First-principles data

compound, space group, system, theory, remark, result, observed
LiLaC2O6, "C2/c, #15", -, r2SCAN+rVV10, -, density 3.95 g/cm³; energy above competing phases -37 meV/atom; cohesive energy 6.22 eV/atom, -
hafnium titanate (HfTiO4), "P21212, #18", -, DD-r2SCANH with spin-orbit coupling, -, computed band gap 4.75 eV, "HfTiO4 (orthorhombic, Pbcn): optical gap = 3.42 eV (nanostructure, nanocrystalline sputtered film, allowed indirect transition, optical transmission)"
Al5C3N, P63mc, compare: mixture, PBEsol, -, band gap in PBEsol 0.74 eV, "Al5C3N (alloy, P63/mmc): band gap = 2.2 eV"
CuC2N3, Cmcm, interstitial Zn, "the study of a defect (r2SCAN+rVV10, against HSE06's band edges)", -, "defect's formation energy in mid-gap, under the growth that favours it 2.31 eV; interstitial's formation energy in mid-gap, from its element 1.65 eV", -
MoGa2O6, "Pbcn, #60", -, HSE06, -, computed band gap 3.12 eV, -
Zr2PbO2, "I4/mmm, #139", phosphorus interstitial, r2SCAN, with a doubt in its output, binding energy of one added P atom -0.05 eV, -
Mg3Au2Hg, P4/mmm, -, r2SCAN, -, bulk modulus 76 GPa, -
Pd2Y3Ge3, "Cmcm, #63", helium interstitial, r2SCAN, in a cell of 32 atoms, binding energy of one added He atom -1.19 eV; volume that one added He atom takes up 2.9 Å³, -
Pt3TmSi2(11-3), "C2/m, #12", -, r2SCAN, -, work function 4.56 eV, -
Bi3Ba6O2(001), "I4/mmm, #139", -, r2SCAN+rVV10, -, surface energy 0.32 J/m2, -
Ta4Nb4Mo, I4/mmm, (301) surface, r2SCAN, -, work function 4.66 eV, -
PaIr3, Pm-3m, -, r2SCAN+rVV10, -, net magnetic moment 0.00 μB/atom, -